Task: estimate the DFT (PBEsol) result for IrAsTe in Pmn21.
Answer: K$_0$ 148 GPa

Task: estimate the PBEsol+SOC result for PtNi4 in I4/m (-4.5% uniaxial strain along [110]).
Answer: net magnetic moment μ 0.5 Bohr magnetons per atom

Task: estimate the r2SCAN meta-GGA result for Cd$_7$Se$_5$Te$_2$ in R$\bar{3}$m.
Answer: N(E) within ~0.4 eV of E$_F$ 0.172 states/eV per atom

Experimentally, MgF2 (P42/mnm) has a volume of 10.73 Å³/atom (diffraction).
Q: What does DFT (PBEsol) give for MgF$_2$ in Pbcn?
A: The mean atomic volume is 11 Å³/atom.